Calculated properties

| Compound | Space group | System | Functional | Remark | Result | measured |
|---|---|---|---|---|---|---|
| In1 Nb1 S4 | P-6m2, hexagonal | biaxially strained by +1.6% in the (0001) plane | PBE+D3(BJ) | - | density of states within about 0.2 eV of the Fermi energy 1.109 states/eV per atom; energy difference ΔE with respect to the unstrained lattice 4.401 meV/atom; average of the two in-plane principal stresses (tension taken as positive) 1.606 GPa | - |
| Cu5 Ni1 | R-3m, rhombohedral | - | PBE | - | density of states within about 0.2 eV of the Fermi energy 0.516 states/eV per atom | - |
| TaNbC2 | P-6m2 | - | r²SCAN+SOC | - | density of states within about 0.2 eV of the Fermi energy 0.420 states/eV per atom; Fermi-surface average of v_F 6.218 10⁵ m/s | - |
| 1T-PtSe2 | P-3m1, trigonal | in the unit cell of PtS2 | r²SCAN+D3(BJ) | - | density of states within about 0.2 eV of the Fermi energy 0.204 states/eV per atom; Fermi-surface average of v_F 4.168 10⁵ m/s | - |
| HfTe2 | - | sheet, +2% biaxial strain in its plane | PW91 | doubtful | density of states within about 0.2 eV of the Fermi energy 0.159 states/eV per atom | - |
| Co2 Fe1 Ni1 | P4/mmm, tetragonal | +1% (100) biaxial strain, out-of-plane dimension fixed | PBEsol | - | density of states within about 0.2 eV of the Fermi energy 0.911 states/eV per atom; Fermi-surface average of v_F 3.069 10⁵ m/s; spin polarization near the Fermi level -62.53 %; maximum local spin moment 2.620 Bohr magnetons; energy difference ΔE with respect to the unstrained lattice 2.662 meV/atom; average of the two in-plane principal stresses (tension taken as positive) 4.468 GPa | - |
| As2 B3 Ga1 N2 | R3m, rhombohedral | in the unit cell of GaB3N2P2 | rev-vdW-DF2 | - | density of states within about 0.2 eV of the Fermi energy 0.044 states/eV per atom | - |
| Pt1 Si4 Ti3 | Pm, monoclinic | biaxially strained by -1.5% in the (001) plane | PBEsol | - | density of states within about 0.2 eV of the Fermi energy 0.609 states/eV per atom; energy difference ΔE with respect to the unstrained lattice 4.084 meV/atom; average of the two in-plane principal stresses (tension taken as positive) -2.952 GPa | - |
| AuIn4 | C2/m | - | PBE+SOC | - | density of states within about 0.2 eV of the Fermi energy 0.419 states/eV per atom | - |
| Ge2 Pd1 Pt3 Si2 | Pm, monoclinic | - | PBEsol | - | density of states within about 0.2 eV of the Fermi energy 0.245 states/eV per atom | - |
| Cu3 Si1 | Fm-3m, cubic | - | PBE | - | density of states within about 0.2 eV of the Fermi energy 0.233 states/eV per atom; Fermi-surface average of v_F 10.60 10⁵ m/s | - |
| WOTe | P-6m2 | on the lattice of WOSe | rev-vdW-DF2 | - | density of states within about 0.2 eV of the Fermi energy 0.387 states/eV per atom | - |
| C2 Nb1 Si2 Ti1 Zr2 | Pmm2, orthorhombic | biaxially strained by +0.8% in the (010) plane | MS2 | - | density of states within about 0.2 eV of the Fermi energy 0.502 states/eV per atom | - |
| N5 Nb4 Ta1 | C2/m, monoclinic | pressurized to 15 GPa | optB88-vdW | - | density of states within about 0.2 eV of the Fermi energy 0.397 states/eV per atom | - |
| Mn1 Ni2 Zn1 | Pmmm, orthorhombic | [010]–[100] shear strain: +1.5% | PBEsol | - | density of states within about 0.2 eV of the Fermi energy 0.418 states/eV per atom; Fermi-surface average of v_F 4.693 10⁵ m/s; spin polarization near the Fermi level 6.48 %; maximum local spin moment 3.558 Bohr magnetons; energy difference ΔE with respect to the unstrained lattice 1.074 meV/atom; σ_shear 1.962 GPa | - |
| Bi1 Mg1 Sb1 Sc1 | P4/nmm, tetragonal | - | PBEsol | - | density of states within about 0.2 eV of the Fermi energy 0.587 states/eV per atom | - |
| Nb2 O6 Rb1 Sc1 | I-42m, tetragonal | in the unit cell of RbScRu2O6 | PBE | - | density of states within about 0.2 eV of the Fermi energy 0.542 states/eV per atom | - |
| Na2CdPb | F-43m | - | revPBE | - | density of states within about 0.2 eV of the Fermi energy 0.222 states/eV per atom | - |
| Sb1 Se1 Te1 Y1 | R3m, rhombohedral | - | r²SCAN+rVV10 | - | density of states within about 0.2 eV of the Fermi energy 0.453 states/eV per atom; Fermi-surface average of v_F 4.578 10⁵ m/s | - |
| PtTiN2 | R-3m | at 15 GPa | WC | - | density of states within about 0.2 eV of the Fermi energy 0.678 states/eV per atom; Fermi-surface average of v_F 3.540 10⁵ m/s | - |
| Hf1 N4 Nb1 Ti2 | Pmm2, orthorhombic | pressurized to 6 GPa | LDA | - | density of states within about 0.2 eV of the Fermi energy 0.389 states/eV per atom | - |
| Al1 As1 B3 N3 | Pmm2, orthorhombic | - | LDA | - | density of states within about 0.2 eV of the Fermi energy 0.113 states/eV per atom | - |
| Ti2W5 | Fmmm | -1% uniaxial strain along [100] | PBEsol | - | density of states within about 0.2 eV of the Fermi energy 0.843 states/eV per atom; energy difference ΔE with respect to the unstrained lattice 1.667 meV/atom; applied uniaxial stress (σ > 0 for tension) -3.321 GPa | - |
| Au1 In1 O1 | Cmme, orthorhombic | - | PBE | - | density of states within about 0.2 eV of the Fermi energy 0.089 states/eV per atom | - |
| Li1 Na1 Nb1 Se2 | P3m1, trigonal | - | LDA | - | density of states within about 0.2 eV of the Fermi energy 0.459 states/eV per atom | - |
| rock-salt VN | - | - | LDA | - | density of states within about 0.2 eV of the Fermi energy 0.788 states/eV per atom; Fermi-surface average of v_F 4.538 10⁵ m/s; Voigt–Reuss–Hill shear modulus 180.5 GPa; modulus of elasticity (Hill average) 462.9 GPa; elastic modulus C11 726.7 GPa; elastic modulus C12 168.3 GPa | shear modulus 159 GPa (isotropic average), Young's modulus 380 GPa (cubic, 298 K); VN (Fm-3m): C11 533 GPa (film, line-focus acoustic microscopy); VN (cubic, Fm-3m): C12 121 GPa (epitaxial single-crystal film on MgO(001), 1.2 um thick, SAW velocity directional variation) |
| Rh | Fm-3m | - | PBEsol | - | density of states within about 0.2 eV of the Fermi energy 1.273 states/eV per atom; Fermi-surface average of v_F 6.180 10⁵ m/s; elastic modulus C11 472.9 GPa; elastic modulus C12 209.6 GPa; elastic modulus C44 211.9 GPa; intraband plasma frequency ω_p (isotropic average) 10.20 eV | C11 412.6 GPa (single crystal, 300 K), C12 194 GPa (single crystal), C44 184 GPa (fcc, 300 K), plasma energy 5.19 eV (from infrared Drude fit, optical) |
| WMoC | P3m1 | -3% uniaxial strain along [1-100] | MS2 | - | density of states within about 0.2 eV of the Fermi energy 0.480 states/eV per atom; Fermi-surface average of v_F 6.587 10⁵ m/s | - |
| Co1 Ge1 Pt1 Si1 | Pm, monoclinic | +3% (100) biaxial strain, out-of-plane dimension fixed | PBE | - | density of states within about 0.2 eV of the Fermi energy 0.224 states/eV per atom | - |
| Ir1 Ru1 Si4 | R-3m, rhombohedral | - | SCAN | - | density of states within about 0.2 eV of the Fermi energy 0.519 states/eV per atom | - |
| Al1 Co2 Cu1 O4 | C2/m, monoclinic | - | AM05 | - | density of states within about 0.2 eV of the Fermi energy 0.320 states/eV per atom | - |
| Ge1 Sc2 Se2 Te2 | R-3m, rhombohedral | - | WC | - | density of states within about 0.2 eV of the Fermi energy 0.828 states/eV per atom | - |